{"formula": "GaAlO3", "sg": "R-3, rhombohedral", "case": "(0001) face, 17.9 Å slab", "xc": "HSE06@PBE", "VBM depth below vacuum [eV]": 7.87}
{"formula": "Ga2AlAs3", "sg": "P3m1", "case": "(11-20) surface, 6.0 Å film", "xc": "r2SCAN+D3(BJ)", "VBM depth below vacuum [eV]": 5.38}
{"formula": "HfGeO4", "sg": "Cmmm, orthorhombic", "case": "(100) face, 9.8 Å slab", "xc": "optB88-vdW", "VBM depth below vacuum [eV]": 7.83}
{"formula": "Cd4HgS5", "sg": "I-4m2", "case": "(100) surface, 8.4 Å film", "xc": "LAK", "VBM depth below vacuum [eV]": 6.24}
{"formula": "MgSn4GeO6", "case": "sheet", "xc": "r²SCAN", "remark": "doubtful", "VBM depth below vacuum [eV]": 5.61}
{"formula": "AgP2VSe6", "sg": "C2, monoclinic", "case": "sheet, 1 layer thick", "xc": "HSE03", "remark": "doubtful: this k-mesh is coarse for a metal", "VBM depth below vacuum [eV]": 5.99}
{"formula": "Ba3P4", "sg": "Fdd2, orthorhombic", "case": "(010) face, 13.8 Å slab", "xc": "HSE06@PBE", "VBM depth below vacuum [eV]": 3.11}
{"formula": "Sb2Se2Te", "case": "sheet", "xc": "MS2", "VBM depth below vacuum [eV]": 5.51}
{"formula": "InGa2N3", "sg": "Cmc21, orthorhombic", "case": "(100) face, 5.0 Å slab", "xc": "HSE06@PBE", "VBM depth below vacuum [eV]": 6.74}
{"formula": "In2Ga2Te3Se", "case": "sheet", "xc": "DFT-LDA", "remark": "doubtful", "VBM depth below vacuum [eV]": 5.58}
{"formula": "α-quartz SiO2", "case": "(0001) face, 10.9 Å slab", "xc": "HSE06@PBE", "VBM depth below vacuum [eV]": 9.72, "observed": "SiO2 (amorphous): ionisation energy 9.4 eV"}
{"formula": "In2AlP2Sb", "sg": "Imm2, orthorhombic", "case": "(100) face, 4.2 Å slab", "xc": "GGA-PBEsol", "VBM depth below vacuum [eV]": 5.12}
{"formula": "AlGaMgO4", "sg": "R3m, rhombohedral", "case": "(11-20) face, 7.9 Å slab", "xc": "HSEsol", "VBM depth below vacuum [eV]": 6.98}
{"formula": "RuTe2", "sg": "Pa-3", "case": "(001) surface, 9.6 Å film", "xc": "r²SCAN", "VBM depth below vacuum [eV]": 4.92}
{"formula": "CdTe", "case": "(110) face, 7.0 Å slab", "xc": "HSE06@PBE", "VBM depth below vacuum [eV]": 5.71, "observed": "ionisation energy 5.8 eV ((110) face)"}
{"formula": "3R-MoS2", "sg": "R3m", "case": "sheet, 4 layers", "xc": "PBE+D3(BJ)", "remark": "doubtful", "VBM depth below vacuum [eV]": 5.07, "observed": "MoS2 (2H monolayer, P63/mmc): ionisation energy 6.02 eV (monolayer, UPS)"}
{"formula": "tetragonal ZrO2", "case": "(100) face, 7.2 Å slab", "xc": "GGA-PBE", "VBM depth below vacuum [eV]": 5.85}
{"formula": "ordered SnS0.2Se0.8", "sg": "R-3m, rhombohedral", "case": "(11-20) face, 8.4 Å slab", "xc": "DFT-LDA", "VBM depth below vacuum [eV]": 4.73}
{"formula": "ScY2AlO6", "sg": "P-6m2", "case": "(11-20) surface, 7.1 Å film", "xc": "r²SCAN", "VBM depth below vacuum [eV]": 5.30}
{"formula": "K2MgCl4", "sg": "I4/mmm, tetragonal", "case": "(100) face, 12.3 Å slab", "xc": "GGA-PBEsol", "VBM depth below vacuum [eV]": 6.21}
{"formula": "CdZn2Se3", "sg": "P63mc, hexagonal", "case": "(10-10) face, 7.1 Å slab", "xc": "HSE06@PBE", "VBM depth below vacuum [eV]": 6.16}
{"formula": "ordered Ga0.8Al0.2As", "sg": "Cm, monoclinic", "case": "(010) face, 6.0 Å slab", "xc": "r²SCAN", "VBM depth below vacuum [eV]": 5.29}
{"formula": "rhombohedral Sb", "sg": "R-3m, rhombohedral", "case": "(11-20) face, 6.6 Å slab", "xc": "GGA-PBE", "VBM depth below vacuum [eV]": 4.69}
{"formula": "InP", "case": "(110) face, 6.2 Å slab", "xc": "r²SCAN", "VBM depth below vacuum [eV]": 5.40, "observed": "ionisation energy 5.85 eV ((110) face, photoemission)"}